Simulation summary

orthorhombic NaZnHCl2 [Pmmm, #47] by HSE06@PBE -> calculated energy band gap 3.57 eV
GeBi2Te4, sheet by PBE -> calculated energy band gap 0.45 eV
SnGe3 [P3m1] by HSEsol (remark: doubtful: the step to a band edge, which was taken from another method's bands, may not hold here) -> calculated energy band gap 0.00 eV
stishovite (silicon dioxide) [P42/mnm, #136], +1.5% uniaxial strain along [110] by PBE0@PBE -> calculated energy band gap 8.11 eV [observed: unstrained SiO2 (P42/mnm): optical gap 8.75 eV (single crystal, 290 K, optical absorption threshold)]
tetragonal sodium bismuth hafnium oxide NaBiHf2O6 [P4/mmm, #123], at 10 GPa by PBE0@PBE -> calculated energy band gap 4.39 eV
WSSe [P-6m2] by GW (G₀W₀@PBEsol) -> calculated energy band gap 1.18 eV [observed: WSSe (P3m1): optical gap 1.84 eV (film, 1 layer, photoluminescence band centre)]
orthorhombic SrI2 (strontium iodide) [Pnma, #62], +1.5% uniaxial strain along [100] by SCAN -> calculated energy band gap 4.28 eV
trigonal Sn2Si4C3Ge3 [P3m1, #156], at 4 GPa by vdW-DF-cx -> calculated energy band gap 0.00 eV
monoclinic In3SbP2 [Cc, #9] by LDA -> calculated energy band gap 0.00 eV
GaN (gallium(III) nitride) by GW (G₀W₀@PBE) -> calculated energy band gap 2.92 eV [observed: band gap 3.3 eV (298 K)]
orthorhombic barium titanium lead oxide Ba2TiPbO6 [Amm2, #38], -4.5% uniaxial strain along [100], other dimensions held by HSE06 -> calculated energy band gap 2.31 eV
scheelite-type LuVO4 [I41/a] by PBE0 -> calculated energy band gap 4.88 eV [observed: LuVO4 (I41/amd): band gap 3.8 eV (single crystal)]